Q: What does DFT (PBEsol) give for Hg2CuBSe4 [C2]?
A: The V/N is 22.0 Å^3/atom.

Task: estimate the MACE-MPA-0 (machine-learned potential) result for zircon-type LuVO4 [I41/amd].
Answer: V/N 13.2 Å^3/atom
Measurements on LuVO4 (I41/amd) find a volume of 12.80 Å³/atom (298 K, diffraction).

Task: estimate the r2SCAN meta-GGA result for Pt8Co [I4/mmm].
Answer: V/N 14.9 Å^3/atom

Task: estimate the PET-OMat-S (machine-learned potential) result for Mo2V3NbSi2 [Pmm2].
Answer: V/N 14.3 Å^3/atom

Q: What does SOGGA give for ZnCo3 [P4/mmm]?
A: The V/N is 10.9 Å^3/atom.

Q: What does r2SCAN meta-GGA give for ScPt5Si [P4/mmm]?
A: The V/N is 15.6 Å^3/atom.

Task: estimate the r2SCAN meta-GGA result for Ga2Zn2Ca2Ba [R-3m].
Answer: V/N 26.8 Å^3/atom

Q: What does DFT (PBEsol) give for CuPd3Pt2 [P4/mmm]?
A: The V/N is 14.2 Å^3/atom.

Q: What does HSE06 hybrid DFT give for InTl4Br5 [I4/m]?
A: The V/N is 38.4 Å^3/atom.

Q: What does DFT (PBEsol) give for MoAlGe [Fmm2]?
A: The V/N is 14.9 Å^3/atom.

Task: estimate the PET-OMat-S (machine-learned potential) result for Al4CuAgPtNi [Pmm2].
Answer: V/N 14.5 Å^3/atom

Task: estimate the r2SCAN+SOC result for AlNb [P4/nmm].
Answer: V/N 17.3 Å^3/atom

Q: What does MACE-MPA-0+D3(BJ) (machine-learned potential) give for ordered W0.5Mo0.5SeTe [Cm]?
A: The V/N is 22.7 Å^3/atom.

Q: What does DFT (PBEsol) give for SnPbO3 [C2/m]?
A: The V/N is 15.5 Å^3/atom.
As measured, SnPbO3 (Fd-3m) has a volume of 15.39 Å³/atom (diffraction).

Q: What does r2SCAN meta-GGA give for ScGaIn2O6 [P1]?
A: The V/N is 12.9 Å^3/atom.

Task: estimate the DFT (PBEsol) result for InNiPtHf [F-43m].
Answer: V/N 16.3 Å^3/atom

Task: estimate the r2SCAN+rVV10 result for KC2N5H4O6 [P1].
Answer: V/N 11.0 Å^3/atom

Q: What does EAM (force field) give for CuPt5 [P4/mmm]?
A: The V/N is 14.3 Å^3/atom.

Task: estimate the MACE-MPA-0 (machine-learned potential) result for ordered Ta0.5Nb0.5Co2Al [P4/mmm].
Answer: V/N 12.9 Å^3/atom

Q: What does MACE-MPA-0 (machine-learned potential) give for PdTi2N [R-3m]?
A: The V/N is 12.9 Å^3/atom.

Q: What does DFT (PBEsol) give for ordered ZnS0.8Se0.2 [I-4m2]?
A: The V/N is 19.8 Å^3/atom.

Q: What does r2SCAN+SOC give for ScPt2In [P4/mmm]?
A: The V/N is 17.6 Å^3/atom.

Q: What does SCAN+rVV10 give for ZrAg2K2Te4 [C222]?
A: The V/N is 32.7 Å^3/atom.

Q: What does r2SCAN meta-GGA give for γ-PbCsI3?
A: The V/N is 46.6 Å^3/atom.
In the lab, PbCsI3 (Pnma) shows a volume of 44.51 Å³/atom (295 K, diffraction).